Calculated properties

## SnMoSe₄ (Pmma), at a pressure of 2 GPa
rVV10 results
calculated band gap: 0.00 eV

## MoTe2, sheet
r²SCAN results
calculated band gap: 1.12 eV

## MnZnS₂ (Cm), (001) biaxial strain, ε∥ = +1%, ε⊥ = 0
HSE results
calculated band gap: 2.95 eV

## CoFe (Cmmm), -0.5% axial strain in the [001] direction
SCAN results
calculated band gap: 0.00 eV
measured: unstrained CoFe (phase not stated): band gap = 0 eV (metallic, no gap)

## Ti4CrN3 (P63/mmc), on the lattice of Ti4AlN3
GGA-PBEsol results
calculated band gap: 0.00 eV

## rock-salt calcium monoselenide (Fm3̄m)
PBE+D3 results
calculated band gap: 2.02 eV
measured: band gap = 3.85 eV (NaCl structure, 2 K, indirect, X-Gamma)

## HfPtS4 (P2/m), +0.8% biaxial strain in the (100) plane
HSE06@PBE results
calculated band gap: 1.27 eV

## ordered HgGaS₀.₅Se₁.₅, two-dimensional (2D) nanosheet, lattice parameters set to In₂Ga₂SSe₃ values
GGA-PBEsol results
calculated band gap: 0.00 eV

## orthorhombic germanium(II) sulfide, (100) biaxial strain, ε∥ = +3%, ε⊥ = 0
LDA results
calculated band gap: 1.25 eV
measured: unstrained GeS (Pnma): band gap = 1.65 eV

## ordered In₀.₂₅Al₀.₇₅N (P3m1), at a pressure of 8 GPa
r²SCAN+D3(BJ)-ATM results
calculated band gap: 1.93 eV

## ordered PdIn₀.₅Al₁.₅ (Fmm2)
vdW-DF-cx results
calculated band gap: 0.00 eV

## ordered GeZr₀.₅Hf₀.₅O₃ (Pmm2)
r²SCAN results
calculated band gap: 1.65 eV

## La₃Ni₂B₂N₃ (I4/mmm), (001) biaxial strain, ε∥ = +2.4%, ε⊥ = 0
r²SCAN results
calculated band gap: 0.00 eV
measured: unstrained La3Ni2B2N3 (I4/mmm): band gap = 0 eV (a metal, no gap)

## PbSiGe₂ (P3m1)
optB86b-vdW results
calculated band gap: 0.00 eV

## In₇PAs₆ (R3)
PBE0 results
calculated band gap: 1.19 eV

## Ba₂MnMoO₆ (Fm3̄m), (001) biaxial strain, ε∥ = +4.5%, ε⊥ = 0
HSE results
remark: doubtful: the step to a band edge, which was taken from another method's bands, may not hold here
calculated band gap: 1.41 eV

## B3 aluminium antimonide, -0.8% axial strain in the [110] direction
GW (G0W0@PBE) results
calculated band gap: 1.64 eV
measured: unstrained AlSb (cubic, F-43m): band gap = 1.62 eV (298 K)

## cadmium germanium diarsenide (Aem2), (100) biaxial strain, ε∥ = +1.6%, ε⊥ = 0
GGA-PBEsol results
calculated band gap: 0.00 eV
measured: unstrained CdGeAs2 (chalcopyrite, I-42d): band gap = 0.55 eV

## PtSn₄ (Ccce), -1.5% axial strain in the [001] direction
GGA-PBEsol results
calculated band gap: 0.00 eV
measured: unstrained PtSn4 (orthorhombic PtSn4 type, Ccce): band gap = 0 eV (metallic, no gap)

## ordered In₀.₅Ga₀.₅S (R3m)
GW (G0W0@PBE) results
calculated band gap: 1.87 eV

## stannous iodide, two-dimensional (2D) nanosheet, lattice parameters set to GeI₂ values
PBE0@PBE results
calculated band gap: 3.63 eV

## Ba₂ZrSnO₆ (Fm3̄m), at a pressure of 6 GPa
r²SCAN results
calculated band gap: 5.20 eV
measured: BaZr0.5Sn0.5O3 (alloy, Pm-3m) at ambient pressure: band gap = 4.2 eV (UV-vis diffuse reflectance at room temperature)

## InGaAl2O6 (R3), R3 order with 62% unlike pairs
PBE0@PBE results
calculated band gap: 5.61 eV

## t-tellurium
HSE results
calculated band gap: 0.59 eV
measured: band gap = 0.33 eV (hexagonal)

## ordered GaP₀.₂As₀.₈ (R3m)
r²SCAN+D3(BJ) results
calculated band gap: 1.13 eV
measured: GaP0.2As0.8 (alloy, F-43m): band gap = 1.67 eV (polycrystal, 1e+17 carriers per cm³, 300 K, direct, electroreflectance)

## I-aurous bromide
PBEsol0 results
calculated band gap: 2.54 eV

## BePd (Pm3̄m), lattice parameters set to MnPd values
WC results
calculated band gap: 0.00 eV

## Na3As-type trilithium phosphide, under biaxial strain of -0.5% in the (112̄0) plane
HSE results
calculated band gap: 1.36 eV

## tetragonal indium(II) telluride, at a pressure of 8 GPa
LDA (VWN) results
calculated band gap: 0.00 eV
measured: InTe (I4/mcm) at ambient pressure: band gap = 0.22 eV (polycrystal, optical absorption)

## Co2NiGe6 (P-3m1), at 12 GPa
GGA-PBEsol results
calculated band gap: 0.00 eV

## AgInH₂O₂ (Amm2)
rev-vdW-DF2 results
calculated band gap: 0.00 eV

## Ca₃SiO (Imma), under biaxial strain of +2% in the (001) plane
GGA-PBE results
remark: doubtful: the gap is so narrow that the bands may be crossed or inverted
calculated band gap: 0.14 eV
measured: unstrained Ca3SiO (Imma): band gap = 0.87 eV (powder, diffuse reflectance)